DFT results

According to PBE, InSc₃Y₃N₇ (space group R3m, rhombohedral) has a calculated energy band gap of 0.4 eV. At the r2SCAN level, ordered Al₀.₂₅In₀.₇₅ (space group Pm-3m, cubic) (remark: without LO-TO splitting) shows a maximum zone-center phonon frequency (no LO-TO splitting) of 136 cm^-1. According to LDA, SnGeSi2O8 (space group C2) has a conduction-band effective mass of 0.59 m₀. At the MS2 level, GaIn₆P₇ (space group R3m, rhombohedral) (lattice parameters set to In₆GaAs₇ values) shows a calculated smallest valence-to-conduction band gap at the same k-point of 0.442 eV. According to PBEsol, marcasite-type RuAs₂ (+1.5% strain along the [010] axis, no transverse cell relaxation) (remark: doubtful: the k-points may have missed a band edge, or a crossing of bands) has a calculated energy band gap of 0.4 eV. Experimentally, unstrained RuAs2 (Pnnm) has a band gap of 0.69 eV (powder, temperature-dependent resistivity). At the PBE level, Rh shows a volume of 14 Å3/atom. Experiment gives it a volume of 13.75 Å³/atom (diffraction). According to r²SCAN+D3(BJ), Ta₂NaKS₆ (space group P4/mmm, tetragonal) (under 4 GPa) has a volume of 21 Å3/atom. According to TPSS, NbTiHf₂N₄ (space group Imma, orthorhombic) (Imma ordered phase, 46% dissimilar pairs) has an electronic density of states near the Fermi level (within about 0.4 eV) of 0.366 states/eV per atom. According to PBEsol, FeAgF₄ (space group Cmmm, orthorhombic) (under uniaxial strain of -1% in the [100] direction) has a cell parameter a of 7.233 Å, a unit-cell parameter b of 7.415 Å, a lattice parameter c of 3.142 Å, a ρ of 4.724 g/cm^3, an average nearest-neighbor distance of 2.004 Å and a distance from iron to the closest atom in its first coordination shell of 1.884 Å. At the PBEsol level, LiAsSe₂ (space group C2/m, monoclinic) shows a formation energy per atom of -0.5 eV atom⁻¹. At the PBEsol level, PdPt2 (space group P-3m1) shows a ⟨vF⟩ of 3.546 10⁵ m/s, an unscreened plasma energy averaged over polarisation directions of 7.848 eV, an ab-plane unscreened plasma frequency of 7.955 eV, a c-axis Drude plasma frequency of 7.631 eV, a directionally averaged resistivity–mean free path product of 4.011 10⁻¹⁶ Ω m² and an ab-plane ρ × λ of 3.993 10⁻¹⁶ Ω m². At the PBEsol level, SnSb (space group P4/mmm) (-0.75% uniaxial strain along [110]) shows a calculated energy band gap of 0.0 eV. In the lab, unstrained SnSb (alloy, R-3m) shows a band gap of 0 eV (metallic, no gap). At the HSE03 level, MgSiAs₂ (space group Pna2₁, orthorhombic) (lattice parameters set to MgSiP₂ values) shows a calculated energy band gap of 2.0 eV. Measurements on unstrained MgSiAs2 (I-42d) find an optical gap of 1.83 eV (at an unstated temperature). According to MACE-MPA-0 (machine-learned potential), Cd3BiO8 (space group R-3m) has a shear modulus (VRH average) of 14.18 GPa, a VRH Young's modulus of 35.76 GPa, an elastic stiffness c11 of 31.48 GPa, an elastic stiffness c12 of 11.81 GPa, an elastic stiffness c13 of 20.03 GPa and an elastic stiffness c33 of 88.00 GPa. According to mBJ, HfO₂ (space group P4₂/nmc, tetragonal) (+2% strain along the [001] axis, no transverse cell relaxation) has a calculated energy band gap of 6.4 eV. In the lab, unstrained HfO2 (phase not stated) shows a band gap of 5.68 eV (approximate value). At the r2SCAN level, an isolated sheet of AlCl₃ (isotropic in-plane strain of +2%) shows an average nearest-neighbor distance of 2.338 Å, a distance between the outermost atomic planes of 2.635 Å, a distance from chlorine to the closest atom in its first coordination shell of 2.338 Å and a longest Cl–neighbour distance in the first coordination sphere of 2.338 Å. According to TPSS, PbMgIn₂ (space group P6₃/mmc, hexagonal) has a formation energy per atom of 0.1 eV atom⁻¹. According to vdW-DF, SnZnPd₂La₂ (space group Pc, monoclinic) (remark: doubtful: it includes the strain energy of another functional's geometry) has a formation energy per atom of -0.7 eV atom⁻¹. At the r2SCAN level, HfC (space group P6₃mc, hexagonal) shows a lowest zone-centre optic mode frequency (negative when imaginary) of 71.95 cm^-1. According to MACE-MPA-0 (machine-learned potential), TiZrSr₂O₆ (space group P4/mmm, tetragonal) has a lowest zone-centre optic mode frequency (negative when imaginary) of -262.7 cm^-1. At the rigid-ion Morse (force field) level, argutite (GeO₂) (under uniaxial strain of -1.2% in the [001] direction) shows an elastic strain energy of 2.031 meV/atom and a stress along the uniaxial loading direction (positive for tension) of -5.832 GPa. At the SevenNet-0 (machine-learned potential) level, GeSi₂N₄ (space group Imma, orthorhombic) ((001) plane strained biaxially by -0.8%) shows a lowest zone-centre optic mode frequency (negative when imaginary) of 166.5 cm^-1. According to PET-OMat-S (machine-learned potential), Rh₆WTa (space group P4/mmm, tetragonal) (remark: without LO-TO splitting) has a maximum zone-center phonon frequency (no LO-TO splitting) of 218 cm^-1. At the PET-OMat-S (machine-learned potential) level, TaSi3Ge4 (space group P-43m) shows a B0 of 68 GPa. According to r²SCAN+D4, Ag3Au3Sb2 (space group R3m) has a calculated energy band gap of 0.0 eV. At the PBEsol level, ordered In₀.₆₂₅Ga₀.₃₇₅Se (space group C2, monoclinic) shows an average Se-site bond length (first coordination sphere) of 2.713 Å. According to SevenNet-0 (machine-learned potential), PdKF₃ (space group Pm-3m, cubic) has a vL (polycrystal) of 4.537 km/s, an isotropic aggregate VS of 2.027 km/s and a Debye temperature from elastic constants of 269.9 K. At the LDA level, Hg₅CdS₃Te₃ (space group P3m1, trigonal) shows a calculated energy band gap of 0.0 eV. At the EAM (force field) level, AgTi₂ (space group I4/mmm, tetragonal) (under uniaxial strain of +3% in the [110] direction) shows a lowest zone-centre optic mode frequency (negative when imaginary) of 102.3 cm^-1. At the LDA level, Ge3Si3N8 (space group C2) (+1.5% shear strain between [010] and [001]) shows an elastic strain energy of 1.301 meV/atom and a σ_shear of 2.722 GPa. At the PBEsol level, In3AlN4 (space group R3m) (remark: doubtful: the gap is so narrow that the bands may be crossed or inverted) shows a calculated smallest valence-to-conduction band gap at the same k-point of 0.079 eV. According to vdW-DF-cx, CuSn3O4 (space group P4mm) (+2% biaxial strain in the (001) plane) has a volume of 17 Å3/atom.